AsIO₂F₄ (space group C2, monoclinic)
functional: r²SCAN+D4
crystallographic density Dx: 4.46 g cm⁻³
E_hull (compound itself excluded from the hull): -1 meV/atom

ScNiP (space group P6̄m2, hexagonal)
functional: r²SCAN, from the optical spectrum
Drude plasma frequency: 4.42 eV

Cs2Se3S2 (space group Cmc21)
functional: G0W0 with spin-orbit coupling
calculated E_gap: 2.20 eV

Ba2MgCl6 (space group P-62m)
functional: r²SCAN+rVV10
calculated E_gap: 4.03 eV

lithia (space group P6₃mc, hexagonal)
functional: r²SCAN
enthalpy of formation: -1.86 eV atom⁻¹
lab value: Li2O (Fm-3m): formation enthalpy = -596 kJ/mol, or -2.06 eV/atom (298 K)

AuGeAs (space group R3m, rhombohedral)
functional: optB86b-vdW
crystallographic density Dx: 7.83 g cm⁻³
E_hull (compound itself excluded from the hull): 92 meV/atom

NaGaAl (space group P4/nmm, tetragonal)
functional: r²SCAN
volume per atom: 21.5 Å^3/atom

lanthanum oxytelluride (space group I4/mmm, tetragonal)
functional: r²SCAN
shear elastic modulus: 36 GPa
modulus of elasticity: 92 GPa

Li₃Sc(BO₃)₂ (space group P1, triclinic)
functional: r²SCAN
E_hull (compound itself excluded from the hull): 22 meV/atom

Sc₃NiC₄ (space group Immm, orthorhombic)
functional: r²SCAN+rVV10
volume per atom: 11.0 Å^3/atom

PoO(OH)F (space group P2₁2₁2₁, orthorhombic)
functional: r²SCAN+rVV10
calculated E_gap: 4.01 eV

ZrCu₄Ag (space group F4̄3m, cubic)
functional: isotropic Eliashberg theory in PBEsol
isotropic Eliashberg Tc: 1.0 K

BeHfF₆ (space group Cmcm, orthorhombic)
functional: r²SCAN
enthalpy of formation: -3.84 eV atom⁻¹

Ag2GeS3 (space group Cmc21)
functional: HSE
calculated Eg (direct): 1.86 eV
crystallographic density Dx: 4.69 g cm⁻³
E_hull (compound itself excluded from the hull): -9 meV/atom
lab value: smallest direct gap = 2.13 eV (powder, UV-vis diffuse reflectance), density = 4.82 g/cm³ (orthorhombic, experimental)

HfAuGa (space group P6̄m2, hexagonal)
functional: r²SCAN
enthalpy of formation: -0.57 eV atom⁻¹

Cs5ScTe8 (space group I-4)
functional: r²SCAN+rVV10
enthalpy of formation: -0.97 eV atom⁻¹

LiCdAs (space group P4/nmm, tetragonal)
functional: r²SCAN
enthalpy of formation: -0.45 eV atom⁻¹

germanium monosulfide (space group R3m, rhombohedral)
functional: r²SCAN
calculated E_gap: 1.51 eV
lab value: GeS (Pnma): band gap = 1.6 eV

SrNdBi₆ (space group Fm3̄m, cubic)
functional: r²SCAN+rVV10
volume per atom: 30.9 Å^3/atom

carbon nitride (space group Cmcm, orthorhombic)
functional: r²SCAN+rVV10
calculated Kane energy EP of the lowest direct interband transition: 0.01 eV

KPdH₄ (space group P4/mmm, tetragonal)
functional: r²SCAN+rVV10, from the Fermi surface
average Drude plasma frequency: 5.25 eV

Cu₂InCrSe₄ (space group Pm, monoclinic)
functional: r²SCAN
volume per atom: 20.7 Å^3/atom

NaLiZnTe2 (space group P3m1)
functional: r²SCAN+rVV10
volume per atom: 25.7 Å^3/atom

Ba₂PCl (space group R3̄m, rhombohedral)
functional: HSE
calculated E_gap: 1.90 eV